Calculated properties

The (110) facet of beta-cristobalite silicon(IV) oxide (space group I-42d, #122) (slab thickness = 8.8 Å) was studied in r2SCAN+D4, where its electron affinity equals 4.12 eV. As measured, SiO2 (phase not stated) has an electron affinity of 0.9 eV.

A freestanding sheet of orthorhombic ordered Ge0.5Sn0.5S0.5Te0.5 (space group Amm2, #38) (thickness of 2 layers) was studied in HSE06 hybrid DFT (remark: doubtful), where its electron affinity equals 4.11 eV.

A freestanding sheet of trigonal ZrSSe (space group P3m1, #156) (thickness of 5 layers) was studied in r2SCAN+D3(BJ) (remark: doubtful), where its electron affinity equals 5.14 eV.

The (11-20) facet of w-boron nitride (space group P6_3mc, #186) (slab thickness = 3.8 Å) was studied in GGA-PBE, where its electron affinity equals 4.03 eV. In the lab, BN (cubic, F-43m) shows an electron affinity of -0.3 eV.

The (11-20) surface of Mg2PCl (space group P-6m2) (6.7 Å film) was studied in GGA-PBEsol, where its electron affinity equals 3.34 eV.

The (110) facet of monoclinic CsSc3Au2Te6 (space group C2/m, #12) (slab thickness = 12.0 Å) was studied in DFT-LDA, where its electron affinity equals 4.45 eV.

The (010) surface of Mg2SnS3 (space group Immm) (13.7 Å film) was studied in HSE06 hybrid DFT, where its electron affinity equals 3.01 eV.

Within r2SCAN meta-GGA, the (001) facet of monoclinic TiGe2O6 (space group C2, #5) (slab thickness = 5.8 Å) is found to have an electron affinity of 4.77 eV.

Within DFT-LDA, the (100) surface of HfSi4C5 (space group I-4) (14.1 Å film) is found to have an electron affinity of 5.24 eV.

Within GGA-PBEsol, the (100) facet of tetragonal In3As2Sb (space group I-4m2, #119) (slab thickness = 8.8 Å) is found to have an electron affinity of 4.03 eV.

The (110) facet of cubic TlBi (space group F-43m, #216) (slab thickness = 4.8 Å) was studied in GGA-PBEsol, where its electron affinity equals 3.89 eV.

Within HSE06@PBE, a freestanding sheet of orthorhombic ordered W0.5Mo0.5Se2 (space group Pmma, #51) (thickness of 2 layers) is found to have an electron affinity of 3.55 eV.

A freestanding sheet of ordered HfPtSe3.5S0.5 was studied in GGA-PBEsol (remark: doubtful), where its electron affinity equals 4.69 eV.

The (100) facet of tetragonal ordered In0.8Ga0.2Sb (space group I-4m2, #119) (slab thickness = 4.6 Å) was studied in r2SCAN meta-GGA, where its electron affinity equals 3.99 eV.

A freestanding sheet of rhombohedral indium(II) selenide (1-layer) was studied in PBE+D3(BJ), where its electron affinity equals 4.37 eV. In experiments on InSe (layered, R3m), the electron affinity is 4.45 eV (few layers).

The (11-20) surface of InAlO3 (space group R3c) (10.3 Å film) was studied in GGA-PBEsol, where its electron affinity equals 4.80 eV.

The (11-20) surface of ScGaMgO4 (space group R3m) (5.0 Å film) was studied in GGA-PBEsol, where its electron affinity equals 2.54 eV.

The (10-10) facet of trigonal Pb3S2Se (space group P-3m1, #164) (slab thickness = 14.6 Å) was studied in GGA-PBE, where its electron affinity equals 3.94 eV.

Within GGA-PBE, the (110) surface of zinc-blende ZnSe (space group F-43m) (10.1 Å film) is found to have an electron affinity of 3.97 eV. When it is measured, the electron affinity is 4.12 eV ((110) face, photoemission ionisation energy minus band gap).

A sheet of Bi2Te3 (space group R-3m) (2 layers) was studied in r2SCAN+D3(BJ), where its electron affinity equals 4.34 eV. Experimentally, Bi2Te3 (R-3m) has an electron affinity of 5.2 eV.

Within HSE06@PBE, the (100) facet of tetragonal Ga2AlP2As (space group I-4m2, #119) (slab thickness = 3.9 Å) is found to have an electron affinity of 3.40 eV.

The (11-20) facet of trigonal GaAlNAs (space group P3m1, #156) (slab thickness = 5.4 Å) was studied in optB88-vdW, where its electron affinity equals 4.92 eV.

The (111) facet of cubic strontium difluoride (slab thickness = 16.9 Å) was studied in GGA-PBE, where its electron affinity equals 1.35 eV.

A sheet of Sb2Se3 (space group Pnma) (2 layers) was studied in PBE+D4, where its electron affinity equals 4.22 eV. Measurements on Sb2Se3 (Pnma) find an electron affinity of 4.15 eV.